Calculated properties

CoCuSb2 (P-3m1) by DFT-r2SCAN => shear elastic modulus 44.2 GPa, Young's modulus E 116 GPa, lateral contraction ratio ν 0.32, density ρ 8.52 g/cm3, bulk modulus B 105 GPa, universal anisotropy 0.16
SrCa2LaSe4 (P2/m) by r2SCAN+rVV10 => shear elastic modulus 35.3 GPa, Young's modulus E 87.6 GPa, lateral contraction ratio ν 0.24, density ρ 4.73 g/cm3, bulk modulus B 56.6 GPa, universal anisotropy 0.96
PaNS (P4/nmm) by DFT-r2SCAN => shear elastic modulus 79.2 GPa, Young's modulus E 203 GPa, lateral contraction ratio ν 0.28, density ρ 9.36 g/cm3, bulk modulus B 154 GPa, universal anisotropy 0.44
LaCoIrO6 (P312) by r2SCAN+U => shear elastic modulus 51.6 GPa, Young's modulus E 138 GPa, lateral contraction ratio ν 0.34, density ρ 7.01 g/cm3, bulk modulus B 144 GPa, universal anisotropy 0.85
MnPSe3 (R-3) by r2SCAN+rVV10 => shear elastic modulus 18.0 GPa, Young's modulus E 44.8 GPa, lateral contraction ratio ν 0.25, density ρ 4.58 g/cm3, bulk modulus B 24.1 GPa, universal anisotropy 3.1; vs experimental value: bulk modulus 35 GPa (powder, high-pressure XRD equation of state)
CuZnRuO4 (Imma) by DFT-r2SCAN => shear elastic modulus 51.9 GPa, Young's modulus E 141 GPa, lateral contraction ratio ν 0.36, density ρ 6.39 g/cm3, bulk modulus B 168 GPa, universal anisotropy 0.53
La3Pt4Ge2Si2 (Immm) by DFT-r2SCAN => shear elastic modulus 39.1 GPa, Young's modulus E 106 GPa, lateral contraction ratio ν 0.35, density ρ 10.1 g/cm3, bulk modulus B 117 GPa, universal anisotropy 0.29
Cu2MgSnS4 (I-42m) by DFT-r2SCAN => shear elastic modulus 26.5 GPa, Young's modulus E 70.7 GPa, lateral contraction ratio ν 0.33, density ρ 4.01 g/cm3, bulk modulus B 71.3 GPa, universal anisotropy 1.0